Calculated properties

Measurements on W (Im-3m) find a C44 of 160.7 GPa (single crystal, 300 K, adiabatic), a Poisson's ratio of 0.284 (bcc, 293 K), a longitudinal speed of sound of 5221 m/s (293 K, annealed), a transverse speed of sound of 2.89 km/s (polycrystal, 295 K) and a Debye temperature of 310 K (bcc, mean value). DFT (PBEsol) predicts that tungsten (W) has a c44 of 150.9 GPa, a Poisson's ratio from the Hill-averaged bulk and shear moduli of 0.291, an aggregate compressional wave velocity V_P of 5.248 km/s, a polycrystalline shear wave velocity of 2.848 km/s and a Debye temperature from elastic constants of 377.5 K.

PET-OMAD-S+D3(BJ) (machine-learned potential) gives Al3PAsSb (P3m1, No. 156) a formation energy from the elements of -0.3 eV atom⁻¹.

WC predicts that delta-AuSn has a mean density of states in a window of roughly ±0.2 eV centred on E_F of 0.326 states/eV per atom and an average electron speed at the Fermi level of 11.45 10⁵ m/s.

DFT (PBE) predicts that RuNiSi4 (R-3m, No. 166) (at 6 GPa) has a mean density of states in a window of roughly ±0.2 eV centred on E_F of 0.334 states/eV per atom.

DFT (PBEsol) gives Cs2AuCuO2 (C2/m) a unit-cell parameter a of 10.61 Å, a b-axis length of 5.840 Å, a unit cell dimension c of 5.325 Å, a volumetric mass density of 5.630 g cm⁻³, a mean NN distance of 2.245 Å and a conventional unit-cell parameter β of 93.00 degrees.

SevenNet-0 (machine-learned potential) predicts that Pb3CdSn2Te6 (Cmmm, No. 65) has a formation energy from the elements of -0.4 eV atom⁻¹.

rigid-ion Morse (force field) gives cassiterite (tin dioxide) (-1.5% uniaxial strain along [100]) an energy relative to the unstrained structure of 1.486 meV per atom and a longitudinal stress in uniaxial tension (+) or compression (−) of -2.631 GPa.

optB88-vdW gives Mo2S3Te (P3m1, No. 156) (remark: doubtful: it includes the strain energy of another functional's geometry) a formation energy from the elements of -0.8 eV atom⁻¹.

DFT (PBEsol) gives Ge5SiN8 (Pm, No. 6) (+1% biaxial strain in the (100) plane) an electron effective mass of 0.28 m_0.

DFT (r2SCAN) gives Sc3TiN4 (Pm-3m, No. 221) a mean density of states in a window of roughly ±0.2 eV centred on E_F of 0.162 states/eV per atom.

Experiment gives LiInS2 (Pna21) a band gap of 3.56 eV (295 K, optical transmittance). DFT (r2SCAN) predicts that beta-NaFeO2-type lithium thioindate has a calculated energy gap of 2.8 eV.

PET-MAD-S 1.6 (machine-learned potential) predicts that V6AlSiC4 (P-6m2) has a softest optical mode frequency at q = 0 (negative if unstable) of 85.03 cm⁻¹.

In the lab, Li3Sb (P63/mmc) shows a band gap of 1.0 eV (hexagonal, n-type). DFT (PBEsol) gives hexagonal lithium antimonide (P6_3/mmc, No. 194) a calculated energy gap of 0.4 eV.

DFT (PBE) predicts that LiMg2Pt (Fm-3m, No. 225) (-1% biaxial strain in the (111) plane) has a mean density of states in a window of roughly ±0.2 eV centred on E_F of 0.362 states/eV per atom, an average electron speed at the Fermi level of 8.258 10⁵ m/s, an energy relative to the unstrained structure of 1.885 meV per atom and an average in-plane stress (σ_xx + σ_yy)/2 (tensile > 0) of -1.702 GPa.

DFT (PBEsol) gives In4Te2SeS (I-4m2, No. 119) (+1.5% biaxial strain in the (001) plane) (remark: doubtful) an energy relative to the unstrained structure of 3.617 meV per atom.

When Li2O (antifluorite, Fm-3m) is measured, the highest zone-centre phonon is 520 cm⁻¹ (powder, Raman spectroscopy). PBE+U predicts that Li2O (Pn-3m) (remark: without LO-TO splitting) has a highest optical phonon frequency at Γ of 719 cm⁻¹.

DFT (r2SCAN) predicts that TiNi2Cu (Fm-3m, No. 225) (on the lattice of TiNi2Au) has a mean density of states in a window of roughly ±0.2 eV centred on E_F of 0.916 states/eV per atom, an average electron speed at the Fermi level of 3.424 10⁵ m/s and a max. atomic spin moment m_s of 0.036 μB.

DFT (PBE) predicts that HfZrN2 (P4/nmm, No. 129) (-2% biaxial strain in the (001) plane) has a V/N of 12 Å³ per atom.

DFT (PBE) gives Ga2PAs (R3m, No. 160) (R3m order with 38% unlike pairs) a V/N of 22 Å³ per atom.

PBEsol0 predicts that InGaAlAs3 (P3m1, No. 156) has a calculated energy gap of 1.2 eV.

DFT (LDA) gives Sn5ZnO6 (P4mm) a V/N of 17 Å³ per atom.

Stillinger-Weber (force field) predicts that an atomically thin sheet of molybdenum diselenide (MoSe2) (-1% biaxial strain in its plane) has an energy relative to the unstrained structure of 2.735 meV per atom and a mean in-plane stress (σ_xx + σ_yy)/2 (negative in compression) of -1.414 N/m.

DFT (r2SCAN) predicts that SnGe2Si3N8 (Pm, No. 6) (+2.4% biaxial strain in the (010) plane, other dimensions held) has an energy relative to the unstrained structure of 18.59 meV per atom and an average in-plane stress (σ_xx + σ_yy)/2 (tensile > 0) of 10.15 GPa.

DFT (r2SCAN) predicts that Ba2SrHf3O9 (Pmm2, No. 25) (remark: doubtful) has a formation energy from the elements of -3.6 eV atom⁻¹.

SevenNet-0 (machine-learned potential) gives KSrTiBiO6 (F-43m) a c11 of 248.7 GPa, a c12 of 67.88 GPa and a c44 of -4.51 GPa.

DFT (PBEsol) predicts that Pb2MoO5 (C2/m) (+3% uniaxial strain along [100], other dimensions held) has a calculated smallest valence-to-conduction band gap at the same k-point of 2.919 eV.

DFT (PBE) predicts that Ru2Ni2CuAl5 (P2/m, No. 10) has a calculated energy gap of 0.0 eV.

DFT (PBE) gives Cu3Au-type NiPt3 (-3.6% biaxial strain in the (110) plane, other dimensions held) a mean NN distance of 2.641 Å, a shortest center-to-vertex distance in the Pt coordination polyhedron of 2.641 Å and a d_max from Pt to its first coordination shell of 2.740 Å.

RPBE predicts that FeCoSeTe (Pmm2, No. 25) (-1.5% biaxial strain in the (001) plane) has a calculated energy gap of 0.0 eV.

rev-vdW-DF2 predicts that CuSnAl2S5 (P3m1, No. 156) (on the lattice of CuGeAl2S5) has a mean density of states in a window of roughly ±0.2 eV centred on E_F of 0.322 states/eV per atom.

DFT (LDA) gives WVN2 (P3m1) (remark: without LO-TO splitting) a highest optical phonon frequency at Γ of 767 cm⁻¹.

DFT (r2SCAN) predicts that an atomically thin sheet of boron nitride (BN) has a calculated energy gap of 5.2 eV.